DFT results

According to DFT-PBEsol, HfSn3O8 (space group Cmmm) has a hole mass (harmonic mean over directions) of 1.002 m_e. According to DFT-PBEsol, MgZnSe2 (space group P3m1, no. 156) has a mean electron mass of 0.14 electron masses. According to DFT-PBE, vacancy-ordered double perovskite K2SeBr6 has a lattice constant a of 10.67 Å, a density of 3.478 g/cm³ and a mean distance to the nearest neighbour of 2.861 Å. Measurements on K2SeBr6 (Fm-3m) find a = 10.36 Å (K2PtCl6 type). According to DFT-r2SCAN, WCu5 (space group P6_322, no. 182) (at 3 GPa) has a change in volume of -1.526 %. According to DFT-r2SCAN, HfNb3N4 (space group Imm2, no. 44) (+2% equibiaxial strain in (100)) has a longest distance from Hf to its first shell of neighbours of 2.275 Å and a strain normal to the (100) plane of -1.176 %. At the PET-OMAD-S (machine-learned potential) level, Mg2AsI (space group R3m, no. 160) (-3% equibiaxial strain in (0001)) shows an energy relative to the unstrained cell of 15.07 meV/atom and a mean in-plane stress, positive in tension of -2.628 GPa. According to DFT (LDA), LiInO2 (space group I41/amd) has a computed smallest direct gap of 2.552 eV. At the DFT-PBEsol level, Ga2AlP2Sb (space group Imm2) (-2.25% biaxial strain in the (001) plane) shows a computed band gap of 0.71 eV. According to HSE03, YAlO3 (space group R-3, no. 148) has a computed smallest direct gap of 6.306 eV. According to DFT-PBE, TiGeO4 (space group Pnc2) (on the lattice of SnGeO4) has a mean distance to the nearest neighbour of 1.943 Å and a mean distance from the Ti site to its 6 nearest neighbours of 2.040 Å. At the PET-OMAD-S (machine-learned potential) level, Ga3AlB2N6 (space group Cm) shows an energy of formation of -0.72 eV per atom. At the DFT-PBE level, spinel MnRh2O4 shows a net moment of 0.00 μB per atom. According to MACE-MPA-0 (machine-learned potential), KLaHfZrO6 (space group F-43m, no. 216) has a lowest optical phonon at the zone centre (negative if imaginary) of -235.8 cm⁻¹. At the GW (G0W0 from PBE) level, MgScS2I (space group I-4m2, no. 119) (same cell size and shape as MgScSe2I) shows a computed band gap of 3.36 eV. According to rev-vdW-DF2, CuGaO2 (space group R3m, no. 160) has a volume of 12.2 Å³ per atom. Measurements on CuGaO2 (R-3m) find a volume of 11.32 Å³/atom (diffraction). According to PET-OMat-S (machine-learned potential), In2AlAsSb2 (space group P3m1, no. 156) (under biaxial strain of +3% in the (0001) plane, other dimensions fixed) has an energy relative to the unstrained cell of 17.82 meV/atom and a mean in-plane stress, positive in tension of 2.779 GPa. According to DFT-PBE, theta-Al2O3 (under biaxial strain of +1.5% in the (001) plane, other dimensions fixed) has a mean distance to the nearest neighbour of 1.814 Å, a shortest distance from Al to its first shell of neighbours of 1.778 Å and a longest distance from Al to its first shell of neighbours of 2.047 Å. At the PET-OMAD-S (machine-learned potential) level, WMoGe2Si2 (space group Cm, no. 8) shows a shear modulus (Hill average) of 146.9 GPa, a Young's modulus (Hill average) of 351.4 GPa, a Poisson's ratio (Hill average) of 0.196, a longitudinal speed of sound in a polycrystal of 6.411 km/s, a transverse speed of sound in a polycrystal of 3.941 km/s and an elastic Debye temperature of 536.2 K. According to DFT (LDA), Mn3ZnN (space group Pm-3m) (remark: not the ground state) has a net moment of 0.79 μB per atom. According to DFT-PBE, Heusler LiAg2Sn (space group Fm-3m, no. 225) has a bulk modulus of 59 GPa. According to PW91, TaW4Nb3 (space group Cmmm, no. 65) has a volume of 17.1 Å³ per atom. At the DFT-PBEsol level, Au3Cd (space group Fm-3m) shows a volume of 17.6 Å³ per atom. When Au3Cd (P4/mmm) is measured, the volume is 17.46 Å³/atom (diffraction). At the DFT-PBE level, LaNiAg (space group P-62m, no. 189) shows a volume of 21.2 Å³ per atom. At the PET-OMat-S (machine-learned potential) level, ScAlO3 (space group R-3c, no. 167) shows a volume of 9.7 Å³ per atom. Experiment gives ScAlO3 (Pnma) a volume of 9.30 Å³/atom (293 K, diffraction). According to GFN1-xTB (tight binding), Zr2SnPtS8 (space group C2/m, no. 12) (+2.4% equibiaxial strain in (100)) has a volume of 20.6 Å³ per atom. According to PET-MAD-S 1.6 (machine-learned potential), Li2MgZrO4 (space group I-4m2, no. 119) (under uniaxial strain of +0.8% in the [001] direction) (remark: without LO-TO splitting) has a top optical phonon of 541 cm⁻¹. At the DFT-r2SCAN level, Fe3Co2Ni (space group P4/mmm, no. 123) shows a density of states within about 0.2 eV of the Fermi level of 0.807 states/eV per atom, a spin polarisation near the Fermi level of -66.43 % and a largest spin moment on one atom of 3.131 μB. At the DFT (LDA) level, In3Ge2 (space group C2/m, no. 12) shows a density of states within about 0.2 eV of the Fermi level of 0.443 states/eV per atom. According to revTPSS, Sn3As4 (space group P-43m, no. 215) has an elastic constant C44 of 29.81 GPa, a Poisson's ratio (Hill average) of 0.266, a longitudinal speed of sound in a polycrystal of 3.545 km/s, a transverse speed of sound in a polycrystal of 2.002 km/s and an elastic Debye temperature of 219.6 K. At the EAM (force field) level, CoPt7Ni6 (space group C2/m) (+1.5% uniaxial strain along [001]) shows an energy relative to the unstrained cell of 1.221 meV/atom and a uniaxial stress, positive in tension of 2.083 GPa. At the DFT-PBE level, Sc3InN4 (space group R-3m) (+1.5% uniaxial strain along [1-100]) shows a volume of 12.0 Å³ per atom. At the SevenNet-l3i5 (machine-learned potential) level, In4AlSbAs4 (space group Cm, no. 8) shows a volume of 29.7 Å³ per atom.